With MACE-MPA-0 (machine-learned potential), we obtain for MnP-type iron monoarsenide [Pnma] a V/N of 13.2 A^3/atom. In the lab, it shows a volume of 13.81 Å³/atom (diffraction).
Calculations on Pb₂CrReO₆ [Fm-3m] with GGA-PBEsol (remark: doubtful) yield a V/N of 12.0 A^3/atom.